Simulation summary

We ran DFT-r2SCAN on P-phase NaNbO3 [Pbcm] and found that its formation energy is -2.7 eV atom⁻¹. Experimentally, it has a formation enthalpy of -1299 kJ/mol (orthorhombic perovskite, powder, 298 K, oxide melt solution calorimetry with thermochemical cycle).
We ran HSE06, corrected for spin-orbit coupling on cervantite (antimony dioxide) and found that its formation energy is -1.3 eV atom⁻¹. Measurements on SbO2 (Pna21) find a formation enthalpy of -214 kcal/mol for Sb2O4 (orthorhombic, 298 K).
We ran r2SCAN+D4 on D03 triiron silicide and found that its formation energy is -0.2 eV atom⁻¹. Measurements on it find a formation enthalpy of -93.8 kJ/mol (298 K).
We ran r2SCAN+D3 on rhombohedral LiNO3 (lithium nitrate) [R-3c, No. 167] and found that its formation energy is -1.1 eV atom⁻¹. Measurements on it find a formation enthalpy of -482.3 kJ/mol (trigonal, 298 K).
When half-Heusler yttrium platinum antimonide is calculated with r2SCAN+D3, the formation energy is -1.4 eV atom⁻¹.
When Zn2SiO4 [R-3] is calculated with DFT (LDA), the formation energy is -2.3 eV atom⁻¹. In the lab, Zn2SiO4 (R-3) shows a formation enthalpy of -1636.7 kJ/mol (298 K).
When D023 hafnium trialuminide is calculated with DFT-PBEsol, the formation energy is -0.4 eV atom⁻¹. Experimentally, it has a formation enthalpy of -148 kJ/mol (powder, 300 K, high-temperature direct drop calorimetry).
When Ru2TiGe [Fm-3m] is calculated with DFT-PBE, the formation energy is -0.7 eV atom⁻¹.
When monoclinic NbF5 (niobium(V) fluoride) [C2/m, No. 12] is calculated with LAK, the formation energy is -3.4 eV atom⁻¹. Measurements on NbF5 (C2/m) find a formation enthalpy of -1813.8 kJ/mol, or -3.1331 eV/atom (298 K).
When hexagonal vanadium diboride is calculated with rev-vdW-DF2, the formation energy is -0.8 eV atom⁻¹. In the lab, it shows a formation enthalpy of -212.1 kJ/mol (298 K, solute-solvent drop calorimetry).
When α-Li2IrO3 [C2/m] is calculated with r2SCAN+D3, the formation energy is -1.6 eV atom⁻¹.
When orthorhombic perovskite sodium trifluoromanganate is calculated with r2SCAN0, the formation energy is -3.1 eV atom⁻¹.
When NaCl-type caesium hydride is calculated with revPBE+D3, the formation energy is -0.2 eV atom⁻¹. As measured, it has a formation enthalpy of -50 kJ/mol (cubic).
When orthorhombic barium dihydride is calculated with DFT-r2SCAN, the formation energy is -0.6 eV atom⁻¹. When BaH2 (Pnma) is measured, the formation enthalpy is -40.9 kcal/mol (298 K).
When B2 CoAl [Pm-3m] is calculated with DFT-PBEsol, the formation energy is -0.6 eV atom⁻¹. Experiment gives it a formation enthalpy of -26.4 kcal/mol (298 K).
When β-plumbous fluoride is calculated with optB86b-vdW, the formation energy is -2.5 eV atom⁻¹. In experiments on it, the formation enthalpy is -676.13 kJ/mol (beta).
We ran HSE06+D3 on vanadium aluminium carbide MAX phase and found that its formation energy is -0.6 eV atom⁻¹. Experimentally, it has a formation enthalpy of -188.3 kJ/mol, or -0.4879 eV/atom (298 K, from measured equilibrium temperature).
When cubic perovskite barium zirconium oxide is calculated with DFT-PBE, the formation energy is -3.3 eV atom⁻¹. Experimentally, BaZrO3 (Pm-3m) has a formation enthalpy of -1779.5 kJ/mol (298 K).
When cubic uranium(III) nitride is calculated with DFT-r2SCAN, the formation energy is -1.6 eV atom⁻¹. When it is measured, the formation enthalpy is -294.6 kJ/mol (298 K).
When C14 LaOs2 is calculated with DFT-r2SCAN, the formation energy is -0.1 eV atom⁻¹.
We ran DFT-PBE on orthorhombic CsVO3 (cesium vanadium trioxide) [Pbcm, No. 57] (remark: it relaxed far from the starting structure) and found that its formation energy is -2.4 eV atom⁻¹.
When cubic rubidium tetrahydridoborate [F-43m, No. 216] is calculated with r2SCAN+D3, the formation energy is -0.5 eV atom⁻¹. Experiment gives RbBH4 (Fm-3m) a formation enthalpy of -246 kJ/mol, or -0.425 eV/atom (298 K).
We ran AM05 on double perovskite Cs2TlAgBr6 and found that its formation energy is -1.0 eV atom⁻¹.
When orthorhombic silicon monophosphide [Cmc21, No. 36] is calculated with r2SCAN0, the formation energy is -0.2 eV atom⁻¹. In the lab, SiP (Cmc21) shows a formation enthalpy of -61.9 kJ/mol (298 K).